r²SCAN gives Mn4Se3Te (space group Pmm2) (-3.6% uniaxial deformation along [100], cell otherwise fixed) a largest on-site spin moment of 4.248 Bohr magnetons.
CHGNet 0.3.0 (machine-learned potential) gives K2La2V3O10 (space group I4/mmm) a G_Hill of 27.69 GPa, a VRH-averaged elastic modulus E of 73.40 GPa, a C11 of 139.7 GPa, a C12 of 44.59 GPa, a C13 of 50.13 GPa and a C33 of 80.99 GPa.
PBE gives MnFePtNi9 (space group Amm2) (ε_biax = +2.4% in the (001) plane) an average DOS within approximately ±0.4 eV of the Fermi level of 1.119 states/eV per atom, an electron spin polarization in an energy window around E_F of -44.60 % and a largest on-site spin moment of 3.271 Bohr magnetons.
EAM (force field) predicts that CoPdNi6 (space group P4/mmm) has a lowest zone-center optical phonon frequency (negative if imaginary) of 128.3 cm-1.
r²SCAN gives Na2AgFeO3 (space group P21/c) a magnetic moment of 0.00 μB/atom.
r²SCAN gives La2LuAlO6 (space group R3) (remark: doubtful: it includes the strain energy of another functional's geometry) a formation enthalpy of -3.46 eV per atom.
r²SCAN gives Pb2HfZrO6 (space group I4mm) (+1% biaxial strain in the (110) plane) an effective mass of electrons of 0.33 m_e.
LDA gives PbSrHf2O6 (space group Fm-3m) (in the PbSrTi2O6 lattice) (remark: without LO-TO splitting) a highest phonon wavenumber at q = 0 (without LO–TO splitting) of 1107 cm-1.
PET-OMat-S (machine-learned potential) predicts that MnHgSSe (space group P3m1) (at 0.5 GPa) has a V/N of 26.1 A^3/atom.
PBE+D3(BJ) gives zirconium ditelluride (space group P-3m1) (ε_biax = -0.75% in the (0001) plane) (remark: without LO-TO splitting) a highest phonon wavenumber at q = 0 (without LO–TO splitting) of 227 cm-1.
PW91 gives Mo3Te (space group Fm-3m) an average DOS within approximately ±0.2 eV of the Fermi level of 1.433 states/eV per atom.
GFN1-xTB (tight binding) gives GeSi7 (space group Amm2) (+1% uniaxial deformation along [001], cell otherwise fixed) (remark: without LO-TO splitting) a highest phonon wavenumber at q = 0 (without LO–TO splitting) of 435 cm-1.
r²SCAN+D3(BJ) gives HfSSe (space group P-3m1) (P-3m1 ordering, 12% unlike pairs) a ρ of 6.786 g/cc, an avg. NN distance r_NN of 2.588 Å, a unit-cell edge length a of 3.683 Å and a unit-cell parameter c of 24.12 Å.
As measured, unstrained TaNO (C2/m) has a volume of 13.51 Å³/atom (diffraction). PET-OMAD-S (machine-learned potential) predicts that TaNO (space group C2/m) (+1% biaxial strain in the (001) plane) has a V/N of 13.6 A^3/atom.
PBE predicts that TiVW2 (space group P2/m) (remark: without LO-TO splitting) has a highest phonon wavenumber at q = 0 (without LO–TO splitting) of 276 cm-1.
Experimentally, unstrained Ag2O (Pn-3m) has a Debye temperature of 90 K. revPBE+D3(BJ) predicts that silver oxide (space group P-3m1) (in the Ag2F lattice) has a Debye temperature (elastic) of 228.7 K.
PBEsol gives Na3BiO4 (space group Cmmm) (remark: without LO-TO splitting) a highest phonon wavenumber at q = 0 (without LO–TO splitting) of 554 cm-1.
PBEsol gives SrHfRu4Si4 (space group C2/m) (+1.6% equibiaxial strain in (010), other strain components zero) an average DOS within approximately ±0.2 eV of the Fermi level of 0.497 states/eV per atom, a total energy per atom referenced to zero strain of 8.803 meV atom⁻¹ and a half-trace of the in-plane stress tensor (compression negative) of 5.384 GPa.
TPSS gives cubic lanthanum manganite (under an applied pressure of 2 GPa) a magnetic moment of 0.73 μB/atom.
rev-vdW-DF2 predicts that lithium indium oxide (space group P4/mmm) (under an applied pressure of 5 GPa) has a V/N of 10.1 A^3/atom.
PBE gives MnFePtNi (space group Pmmm) (applied [100]–[010] shear of +4.5%) an average DOS within approximately ±0.4 eV of the Fermi level of 0.883 states/eV per atom and a largest on-site spin moment of 3.094 Bohr magnetons.
PBE gives Bi2FeAlO6 (space group P4/mmm) an average DOS within approximately ±0.2 eV of the Fermi level of 0.324 states/eV per atom, an electron spin polarization in an energy window around E_F of -57.70 % and a largest on-site spin moment of 2.288 Bohr magnetons.
As measured, CuAlCr4S8 (F-43m) at ambient pressure has an ordered moment of 2.2 μB (for Cr, 2 K, powder neutron diffraction). PBE predicts that CuAlCr4S8 (space group F-43m) (under an applied pressure of 3 GPa) has a largest on-site spin moment of 2.868 Bohr magnetons.
PBE gives Cs2NaFeF6 (space group Fm-3m) (ε_biax = -4.5% in the (001) plane) a magnetic moment of 0.50 μB/atom.